Calculated properties

VSnSe2S2 (space group #156), uniaxial [1-100] strain of -1.5% by PBE+D3(BJ) → magnetic moment per atom 0.2 Bohr magnetons per atom
SnSiS2F2 (space group Pmn21) by DFT (LDA) → electron effective mass 0.97 m₀
La2FeCoO6 (space group #14) by PBE+U → formation enthalpy -2.7 eV per atom
L10 CoPt (space group P4/mmm) by MACE-MPA-0 (machine-learned potential) → V/N 14 Å^3/atom [observed: volume = 13.34 Å³/atom (diffraction)]
L11 NiCu by DFT-r2SCAN (remark: doubtful) → magnetic moment per atom 0.1 Bohr magnetons per atom
PdHg7 (space group #25) by PET-OMAD-S (machine-learned potential) → formation enthalpy -0.1 eV per atom
Mg2ZnO3 (space group #164), -1% (0001) biaxial strain by PBE0@PBE → theoretical smallest valence-to-conduction band gap at the same k-point 4.876 eV
CeCu2Ge2 (space group I4/mmm) by DFT (LDA) → highest spin moment of any atom 0.430 Bohr magnetons [observed: ordered moment = 0.77 μB (polycrystal, for Ce, 1.5 K, neutron powder diffraction)]
Bi2Se3, sheet by WC → ionisation energy 5.6 eV
NbC (space group #187) by DFT-PBE → V/N 12 Å^3/atom [observed: NbC (Fm-3m): volume = 11.16 Å³/atom (diffraction)]
Bi (space group P4/nmm) by PW91 (remark: doubtful: it includes the strain energy of another functional's geometry) → total-energy difference E − E_Pm-3m -16.52 meV atom⁻¹
TaTiCo6Al4 (space group #25), -1% (001) biaxial strain by PET-OMat-S (machine-learned potential) → E_strain 1.371 meV atom⁻¹, half-trace of the in-plane stress tensor (compression negative) -1.745 GPa